{"formula": "orthorhombic InP", "sg": "Cmc21, #36", "xc": "DFT (PBEsol)", "cell volume per atom [Å³ per atom]": 25.4, "observed": "InP (F-43m): volume 25.03 Å³/atom (diffraction)"}
{"formula": "rhombohedral AsO3Y", "sg": "R3m, #160", "case": "at the lattice parameters of InAsO3", "xc": "DD-PBE0", "calculated electronic band gap [eV]": 6.57}
{"formula": "tetragonal AlCaCu", "sg": "P4/nmm, #129", "xc": "DFT (PBEsol)", "cell volume per atom [Å³ per atom]": 20.2}
{"formula": "tetragonal HfRuY4", "sg": "P4/mmm, #123", "xc": "PET-MAD-S 1.6 (machine-learned potential)", "cell volume per atom [Å³ per atom]": 27.0}
{"formula": "orthorhombic C2Ge5Sn", "sg": "Cmm2, #35", "case": "under an applied pressure of 2 GPa", "xc": "hybrid DFT (HSE06)", "calculated electronic band gap [eV]": 0.00}
{"formula": "rhombohedral BaCuGaNi", "sg": "R3m, #160", "case": "at the lattice parameters of BaIrNiGa", "xc": "DFT (r2SCAN)", "ab-plane ρ × λ [10⁻¹⁶ Ω m²]": 10.46, "c-axis resistivity–mean free path product [10⁻¹⁶ Ω m²]": 27.50}
{"formula": "rhombohedral Br2SSr2", "sg": "R-3m, #166", "xc": "vdW-DF-cx", "lowest Γ-point phonon frequency excluding acoustic modes (imaginary reported as negative) [cm⁻¹]": 57.88}
{"formula": "monoclinic Br4LiNaSr", "sg": "Cm, #8", "xc": "PBEsol+D3", "cell volume per atom [Å³ per atom]": 28.7}
{"formula": "Zn3Al", "sg": "P-6m2", "xc": "SCAN", "remark": "doubtful", "average Fermi velocity [10⁵ m/s]": 10.78}
{"formula": "rhombohedral Hg3S3SeZn", "sg": "R3m, #160", "xc": "DFT (r2SCAN)", "cell volume per atom [Å³ per atom]": 25.1}
{"formula": "orthorhombic MoTe4Zr", "sg": "Pmmn, #59", "xc": "rVV10", "electronic DOS in a window of about ±0.4 eV centered on the Fermi energy [states/eV per atom]": 0.757, "isotropic shear modulus μ (Hill approximation) [GPa]": 16.79, "VRH Young's modulus [GPa]": 43.82, "Hill-averaged Poisson ratio": 0.305}
{"formula": "Te5Se", "sg": "P1", "xc": "PET-OMAD-S (machine-learned potential)", "speed of sound (shear waves, polycrystal) [km s⁻¹]": 1.354, "elastic Debye temperature θD [K]": 144.7}
{"formula": "monoclinic Br4HfI2Rb2", "sg": "C2/m, #12", "case": "uniaxially strained by +2.4% along [010], zero transverse strain", "xc": "DFT (r2SCAN)", "lowest Γ-point phonon frequency excluding acoustic modes (imaginary reported as negative) [cm⁻¹]": 17.24, "mean high-frequency relative permittivity": 3.236, "orientationally averaged refractive index in the long-wavelength limit": 1.799}
{"formula": "tetragonal AlPd2Rh", "sg": "P4/mmm, #123", "xc": "PET-OMat-S (machine-learned potential)", "B0 [GPa]": 178}
{"formula": "cubic In4MgO8Zn", "sg": "F-43m, #216", "xc": "DFT (r2SCAN)", "remark": "without LO-TO splitting", "highest phonon wavenumber at q = 0 (without LO–TO splitting) [cm⁻¹]": 596}
{"formula": "orthorhombic Al2AsSb", "sg": "Pmm2, #25", "xc": "DFT (LDA)", "electron band mass [mₑ]": 0.26}